| formula | space group | case | functional | remark | result | lab value |
|---|---|---|---|---|---|---|
| V$_5$B$_2$P | I4/mcm | - | MGGAC | - | DOS near E$_F$ (about ±0.4 eV) 0.328 states/eV per atom | - |
| BaRhIrSn$_2$ | P4/nmm | - | HSE06 hybrid DFT | - | DOS near E$_F$ (about ±0.4 eV) 0.520 states/eV per atom | - |
| LaCuAuGe$_2$ | I$\bar{4}$m2 | (100) slab, t$_{film}$ = 10.7 Å | r2SCAN meta-GGA | - | mean nearest-neighbour (NN) spacing 2.645 Å; film thickness t from the outermost nuclear positions 9.238 Å; minimum nearest-neighbour distance 2.475 Å | - |
| V$_3$WAl$_2$C$_2$ | P3m1 | neutral W$_\text{Al}$ center (next to 6 Al and 6 V), simulation box of 32 atoms | DFT (PBEsol) | - | DOS near E$_F$ (about ±0.4 eV) 0.569 states/eV per atom | - |
| TaNbMoP$_3$ | Cm | - | DFT (PBEsol) | - | DOS near E$_F$ (about ±0.2 eV) 0.387 states/eV per atom; G$_H$ 134.5 GPa; Young's modulus (Voigt–Reuss–Hill average) 333.9 GPa; Hill-averaged Poisson ratio 0.242; longitudinal sound speed in the polycrystalline material 6.811 km s⁻¹; shear sound speed (polycrystalline) 3.975 km s⁻¹ | - |
| Cs$_2$PdH$_4$ | P4$_2$/mnm | (100) slab, t$_{film}$ = 9.2 Å | WC | - | E$_{vac}$ − E$_{CBM}$ 0.91 eV | - |
| UBiTe | P4/nmm | (100) slab, t$_{film}$ = 4.3 Å | vdW-DF2 | - | work function Φ 4.51 eV | - |
| Cs$_2$Mg$_2$Zn$_6$AsP$_5$ | Fmm2 | - | DFT (PBEsol) | - | electron band mass 0.23 m0 | - |
| Zr$_2$Ge | I4/mmm | - | PET-OMat-S (machine-learned potential) | - | B$_0$ 111 GPa | - |
| Co$_2$CuNiP$_2$ | P$\bar{4}$m2 | - | r2SCAN meta-GGA | - | DOS near E$_F$ (about ±0.4 eV) 0.445 states/eV per atom; formation energy referenced to the P4/nmm phases of CoNiP and CoCuP 6.939 meV atom⁻¹ | - |
| HfRu$_3$C | Pm$\bar{3}$m | neutral Hf$_\text{Ru}$ center, simulation box of 40 atoms | r2SCAN meta-GGA | - | DOS near E$_F$ (about ±0.4 eV) 0.350 states/eV per atom | - |
| cubic perovskite KNbO$_3$ | - | - | SevenNet-l3i5 (machine-learned potential) | - | V/N 13.4 Å3/atom | KNbO3 (P4mm): volume 12.98 Å³/atom (diffraction) |
| Pd$_2$Mn$_2$PtNi$_2$ | Amm2 | - | MACE-MPA-0 (machine-learned potential) | not the ground state | B$_0$ 153 GPa | - |
| PbTi$_2$O$_5$ | Pmmn | (100) slab, t$_{film}$ = 3.7 Å | DFT (PBEsol) | - | E$_{vac}$ − E$_{CBM}$ 2.93 eV | - |
| rock-salt NbC | Fm-3m | Mg substituting for Nb, 1 in 16 | r2SCAN meta-GGA | - | cell parameter a 4.480 Å; mean dopant–neighbour distance over the 6 closest atoms 2.254 Å; volume change per atom -0.106 % | - |
| Al$_3$PAsSb | C222$_1$ | (100) slab, t$_{film}$ = 8.7 Å | MACE-MPA-0 (machine-learned potential) | - | specific surface energy 0.84 J/m^2 | - |
| InAl$_3$P$_2$Sb$_2$ | P3m1 | - | r2SCAN meta-GGA | - | cell parameter a 4.183 Å; unit-cell parameter c 13.80 Å | - |
| Y$_6$C$_2$NTe$_3$ | C2/m | (010) slab, t$_{film}$ = 11.3 Å | HSE06 hybrid DFT | - | work function Φ 3.12 eV | - |
| Na$_2$AgAsS$_4$ | Pmn2$_1$ | - | mTASK | - | strong-absorption edge at α = 10 × 10⁴ cm⁻¹ 3.060 eV; R at 589 nm 12.51 %; 589 nm refractive index 2.095; 193 nm refractive index 1.855; optical constant k at λ = 193 nm 0.838 | - |
| M'-LuTaO$_4$ | - | - | r2SCAN meta-GGA | - | average bond length from Lu to its 8 closest atoms 2.341 Å | - |
| Ag$_{15}$InSn$_4$ | P4/mmm | neutral O$_\text{i}$ center, simulation box of 40 atoms | DFT (PBEsol) | - | DOS near E$_F$ (about ±0.4 eV) 0.315 states/eV per atom | - |
| Y$_3$Sc$_3$C$_2$ | C2 | - | HSE06 hybrid DFT | - | DOS near E$_F$ (about ±0.4 eV) 0.758 states/eV per atom; G$_H$ 41.12 GPa; Young's modulus (Voigt–Reuss–Hill average) 101.5 GPa; highest Γ-point phonon frequency of the simulation cell 462.0 cm-1; formation energy referenced to the Immm phases of Y$_3$C and Sc$_3$C 35.35 meV atom⁻¹; Hill-averaged Poisson ratio 0.235 | - |
| HfSn2S3Se3 | - | Pb substituting for Sn (next to 4 S and 2 Se) in a sheet, 10% Pb | HISS | - | ionization potential 7.01 eV | - |
| SrNiIn$_4$ | Cmcm | (110) slab, t$_{film}$ = 4.3 Å | r2SCAN+rVV10 | - | calculated band gap 0.00 eV | - |
| Mg$_3$PdAl$_3$Ge$_2$ | P$\bar{6}$2m | - | HSE06 hybrid DFT | - | DOS near E$_F$ (about ±0.4 eV) 0.190 states/eV per atom | - |
| Sr$_2$Mg$_5$Si$_3$ | P4mm | neutral Si$_\text{Mg}$ center (8-fold site), simulation box of 30 atoms | TM | - | DOS near E$_F$ (about ±0.4 eV) 0.298 states/eV per atom | - |
| Sc$_3$ZnGa$_2$ | P4/mmm | Hg$_\text{Ga}$ center, 1 in every 8 substituted | DFT (PBEsol) | - | DOS near E$_F$ (about ±0.4 eV) 0.626 states/eV per atom | - |
| GdScSi | I4/mmm | - | PBEsol+SOC | - | DOS near E$_F$ (about ±0.2 eV) 0.872 states/eV per atom; maximum atom-resolved spin moment 6.946 Bohr magnetons; highest atom-resolved orbital moment m$_L$ in absolute value 0.029 Bohr magnetons | - |
| Sc$_6$Sn$_2$O | Fm$\bar{3}$m | (111) slab, t$_{film}$ = 5.1 Å | HSE06 hybrid DFT | - | work function Φ 3.80 eV | - |
| Sc$_3$RhAu$_2$ | P4/mmm | (101) slab, t$_{film}$ = 9.4 Å | vdW-DF3-opt2 | doubtful | DOS near E$_F$ (about ±0.2 eV) 0.904 states/eV per atom | - |
| B1 ZnO | - | (110) slab, t$_{film}$ = 9.1 Å | DFT (PBEsol) | - | work function Φ 5.19 eV | ZnO (P63mc): work function 4.3 eV (approximate, electron transport layer) |
| Nb$_{10}$Ga$_3$Sn$_3$ | P1 | neutral V$_\text{Ga}$ center (next to 2 Ga and 8 Nb), vs. pure elements, 32 atoms/cell | HSE06 hybrid DFT | doubtful: it includes the strain energy of another functional's geometry | formation energy E$_f$ 3.53 eV | - |